Calculated properties

| crystal | space group | system | method | remark | atomic volume [Å³/atom] | experiment |
|---|---|---|---|---|---|---|
| Ga₄NPAs₂ | P-4m2, #115 | - | GFN1-xTB (tight binding) | - | 20 | - |
| CaIn₂Te₄ | I422, #97 | - | HSE06 hybrid DFT | - | 34 | - |
| C₈H₁₈N₂O₄ | C2/m, #12 | at 2 GPa | vdW-DF | - | 8 | C8H18N2O4 (C2/m) at ambient pressure: volume = 8.38 Å³/atom (298 K, diffraction) |
| Nb₂CrFe₃ | P6₃/mmc, #194 | - | PET-OMat-S (machine-learned potential) | - | 13 | - |
| Ta₃CrAl₂C₂ | P3m1, #156 | +3% biaxial strain in the (0001) plane | SevenNet-l3i5 (machine-learned potential) | - | 14 | - |
| AgCu2 | Cmcm | - | DFT (PBEsol) | - | 13 | - |
| rutile tantalum dioxide | P4₂/mnm, #136 | - | PET-MAD-S 1.6 (machine-learned potential) | - | 12 | TaO2 (I41/a): volume = 11.31 Å³/atom (diffraction) |
| TiNb₂Si₂C₅ | P3m1, #156 | - | PET-OMat-S (machine-learned potential) | - | 13 | - |
| manganese aluminum germanide (MnAlGe) | I4mm, #107 | - | r2SCAN meta-GGA | - | 13 | MnAlGe (P4/nmm): volume = 15.15 Å³/atom (diffraction) |
| nickel germanide (NiGe) | P2₁3, #198 | - | MACE-MPA-0 (machine-learned potential) | - | 13 | NiGe (Pnma): volume = 13.40 Å³/atom (diffraction) |
| TiMo₃S₆Te₂ | P3m1, #156 | -0.8% biaxial strain in the (0001) plane | rev-vdW-DF2 | - | 19 | - |
| Pd7Ag | Fm-3m | - | BEEF-vdW | - | 16 | - |
| full-Heusler TiFe2Ge | Fm-3m | - | M06-SX | - | 12 | - |
| Ta6FeAlGa | P-6 | - | r2SCAN meta-GGA | - | 17 | - |
| Al₇PAs₄Sb₂ | R3m, #160 | - | HSE06 hybrid DFT | - | 24 | - |
| CsMg₄SbAs₂ | P4/mmm, #123 | - | CAM-B3LYP | - | 29 | - |
| germanium tetrafluoride (GeF₄) | I-43m, #217 | at 2 GPa | HSE06+D3 | doubtful: two programs disagree under rev-vdW-DF2 | 14 | GeF4 (I-43m) at ambient pressure: volume = 16.50 Å³/atom (diffraction) |
| PdSi2 | C2/m | - | DFT (PBEsol) | - | 15 | - |
| Cu₂ZnO₃ | P-3m1, #164 | - | r2SCAN meta-GGA | - | 9 | - |
| C₁₂Cl₈N₄S₂ | C2/m, #12 | - | HSE06+D3(BJ) | - | 17 | - |
| Fe2Co | P-3m1 | +2.4% biaxial strain in the (0001) plane | DFT (PBEsol) | - | 11 | - |
| SrAu₂O₂ | I4₁/amd, #141 | - | MACE-MPA-0 (machine-learned potential) | - | 18 | - |
| Xe | Fmmm | - | DFT-LDA | - | 55 | - |
| Hf₆CN₂ | P-31m, #162 | -0.5% biaxial strain in the (10-10) plane | r2SCAN meta-GGA | - | 16 | - |